Calculated properties

With r2SCAN+U, we obtain for NiPa₂O₆ (space group P321, trigonal) (remark: the magnetic order is undecided) a net magnetic moment μ of 0.07 μB per atom.
With r2SCAN meta-GGA, we obtain for NiPt (space group Fd3̄m, cubic) a net magnetic moment μ of 0.54 μB per atom. In experiments on Ni0.5Pt0.5 (alloy, Fm-3m), the saturation moment per atom is 0.22 μB (average moment per atom).
Calculations on CdRe₂O₈ (space group Pa3̄, cubic) with HSE06 hybrid DFT yield a net magnetic moment μ of 0.00 μB per atom.
With r2SCAN+U, we obtain for Zn₁₁Fe₆Ti₆O₃₂ (space group R32, rhombohedral) a net magnetic moment μ of 0.00 μB per atom.
Calculations on NdCu16Zn7AlGe7S32 (space group Cm) with B3LYP (remark: 4f moments left out) yield a net magnetic moment μ of 0.00 μB per atom.
With r2SCAN meta-GGA, we obtain for CaScInTeSe₆ (space group C2, monoclinic) a net magnetic moment μ of 0.00 μB per atom.
With r2SCAN meta-GGA, we obtain for LaY(BO3)2 (space group Pmn21) a net magnetic moment μ of 0.00 μB per atom.
Calculations on Nb₅Te (space group Cmmm, orthorhombic) with r2SCAN meta-GGA yield a net magnetic moment μ of 0.00 μB per atom.
Calculations on KAg₂TaS₄ (space group Ama2, orthorhombic) with r2SCAN meta-GGA yield a net magnetic moment μ of 0.00 μB per atom.
Calculations on Ba₃₅GdGe₁₆O₄ (space group Pm, monoclinic) with r2SCAN meta-GGA yield a net magnetic moment μ of 0.00 μB per atom.
With r2SCAN meta-GGA, we obtain for ScTaRe₃Al (space group P6₃mc, hexagonal) a net magnetic moment μ of 0.00 μB per atom.
Calculations on Zn₆PtO₈ (space group Fm3̄m, cubic) with HSE06 hybrid DFT yield a net magnetic moment μ of 0.00 μB per atom.